ordered Sn0.25Si0.25Ge0.5 (P-4m2); PW91 (remark: doubtful: the gap is so narrow that the bands may be crossed or inverted); computed smallest direct gap: 0.079 eV
SbTaAs2F2 (P-6m2); rev-vdW-DF2; formation energy: -0.73 eV per atom
fcc Pt; SCAN; elastic constant C44: 36.87 GPa; Poisson's ratio (Hill average): 0.439; longitudinal speed of sound in a polycrystal: 3.970 km/s; transverse speed of sound in a polycrystal: 1.312 km/s; elastic Debye temperature: 181.1 K [expt.: C44 = 76.5 GPa (single crystal, 300 K), Poisson's ratio = 0.39 (fcc, 293 K), longitudinal speed of sound = 4.08 km/s (polycrystal), transverse speed of sound = 1.7 km/s, Debye temperature = 225 K (average value)]
W2Ag (Cmmm); r2SCAN; density of states within about 0.2 eV of the Fermi level: 0.433 states/eV per atom